monoclinic SrZrSi2O7 (C2, monoclinic) was studied in vdW-DF3-opt2, where its theoretical min. direct gap equals 4.798 eV.
Experiment gives unstrained CdGeAs2 (chalcopyrite, I-42d) a band gap of 0.53 eV (298 K). chalcopyrite cadmium germanium arsenide (I-42d, tetragonal) (+1.5% strain applied along the [110] axis) was studied in B1WC, where its theoretical min. direct gap equals 0.397 eV.
CsK2Rb2F5 (C2/m) (-1% uniaxial strain along [001]) was studied in HSE06, where its theoretical min. direct gap equals 7.795 eV.
Within HSE06, monoclinic Cu2CdSiSe2Te2 (C2, monoclinic) is found to have a theoretical min. direct gap of 1.361 eV and a directionally averaged hole effective mass (harmonic mean) of 0.258 m_0.
CaMgO2 (Pmmn) (+1.6% biaxial strain in the (001) plane) was studied in HSE06, where its theoretical min. direct gap equals 5.716 eV.
trigonal BaSr2Bi2 (P-3m1, trigonal) was studied in PBEsol (remark: doubtful: two programs disagree under PBEsol), where its theoretical min. direct gap equals 0.693 eV.
Within r²SCAN+SOC, monoclinic Cs3KAu2AsP (Pm, monoclinic) (biaxially strained by -1% in the (001) plane) is found to have a theoretical min. direct gap of 1.056 eV.
Within rev-vdW-DF2, rhombohedral CsRb2Au3Bi2 (R-3m, rhombohedral) is found to have a theoretical min. direct gap of 1.046 eV.
In experiments on Cu2GeS3 (Cc), the band gap is 1.59 eV (exciton photoluminescence). orthorhombic copper germanium sulfide (Imm2, orthorhombic) was studied in HSEsol (remark: doubtful), where its theoretical min. direct gap equals 0.773 eV.
Experimentally, Al0.5In0.5N (alloy, wurtzite, P63mc) has an optical gap of 2.56 eV (film, sputtered on sapphire, degenerate n-type 10^20-10^21 cm-3, Burstein-Moss shifted). rhombohedral InAlN2 (R3m, rhombohedral) (biaxially strained by -0.8% in the (10-10) plane) was studied in evGW0@r²SCAN, where its theoretical min. direct gap equals 1.979 eV.
K2BaCdBiSb (I212121) was studied in HSE06, where its theoretical min. direct gap equals 0.735 eV.
Within OFR2, orthorhombic MgZn2SeTe2 (Imm2, orthorhombic) is found to have a theoretical min. direct gap of 1.765 eV.
trigonal Sn3GeS2Se6 (P3m1, trigonal) (biaxially strained by -0.8% in the (0001) plane) was studied in r²SCANh, where its theoretical min. direct gap equals 1.121 eV.
orthorhombic Al4P2AsSb (Amm2, orthorhombic) (biaxially strained by +0.75% in the (001) plane) was studied in r2SCAN, where its theoretical min. direct gap equals 0.970 eV.
Within r2SCAN, tetragonal strontium thioaluminate (I422, tetragonal) (same cell size and shape as BaAl2S4) is found to have a theoretical min. direct gap of 4.385 eV.
Within MGGAC, rhombohedral Mg2SnGeO6 (R3, rhombohedral) is found to have a theoretical min. direct gap of 4.598 eV.
rhombohedral lanthanum sulfide iodide (R-3m, rhombohedral) was studied in optB86b-vdW, where its theoretical min. direct gap equals 2.884 eV.
In experiments on GaAl2N3 (alloy, P63mc), the band gap is 4.87 eV (film, optical transmittance and reflectance). tetragonal GaAl2N3 (I-4m2, tetragonal) (at 3 GPa) was studied in HSE06, where its theoretical min. direct gap equals 4.699 eV.
triclinic Cd2Mg3ZnO6 (P1, triclinic) was studied in HSE06, where its theoretical min. direct gap equals 2.761 eV, its Voigt–Reuss–Hill shear modulus equals 39.26 GPa, its E_Hill equals 106.3 GPa, its Poisson's ratio (Voigt–Reuss–Hill average) equals 0.353, its longitudinal acoustic velocity (polycrystalline average) equals 5.984 km/s and its isotropic aggregate VS equals 2.851 km/s.
Within HSE06, tetragonal CsKH2I4 (I422, tetragonal) (at 0.5 GPa) is found to have a theoretical min. direct gap of 4.764 eV.
tetragonal lanthanum oxyorthosilicate (I41/amd, tetragonal) was studied in HSE06, where its theoretical min. direct gap equals 3.687 eV.
monoclinic InAuI2 (C2/m, monoclinic) (-1% strain applied along the [100] axis) was studied in HSE06, where its theoretical min. direct gap equals 1.981 eV, its energy relative to the unstrained structure equals 0.029 meV atom⁻¹ and its tension-positive uniaxial stress equals -0.024 GPa.
orthorhombic Ba4Se3Te (Pmmm, orthorhombic) was studied in r2SCAN, where its theoretical min. direct gap equals 2.196 eV.
tetragonal BaSrTe2 (P4/mmm, tetragonal) was studied in B3PW91, where its theoretical min. direct gap equals 2.811 eV.
tetragonal GeSi4 (I-4m2, tetragonal) was studied in HSE06, where its theoretical min. direct gap equals 1.057 eV.
Mg2CdZnO4 (P-4m2) was studied in M06-SX, where its theoretical min. direct gap equals 3.185 eV.
GeF4 (I-43m) (at 2 GPa) was studied in HSE06+D3, where its theoretical min. direct gap equals 8.237 eV.
gahnite (zinc aluminate) was studied in TPSSh, where its theoretical min. direct gap equals 5.200 eV.
monoclinic BeHgS2 (Cm, monoclinic) (biaxially strained by +1.5% in the (001) plane) was studied in LDA, where its theoretical min. direct gap equals 1.014 eV.
Within HSE06, cubic strontium hexafluorozirconate (Fm-3m, cubic) is found to have a theoretical min. direct gap of 9.353 eV.
In experiments on unstrained CaF2 (Fm-3m), the smallest direct gap is 12.1 eV (far-UV reflectance). alpha-calcium fluoride (strained +3.38% in shear between [110] and [001]) was studied in HSE06, where its theoretical min. direct gap equals 9.561 eV, its energy relative to the unstrained structure equals 1.642 meV atom⁻¹ and its τ_shear equals 1.099 GPa.
Experiment gives unstrained SiO2 (P42/mnm) an optical gap of 8.75 eV (single crystal, 290 K, optical absorption threshold). SiO2 (P21/c) (-1.5% biaxial strain in the (100) plane) was studied in HSE06, where its theoretical min. direct gap equals 7.488 eV.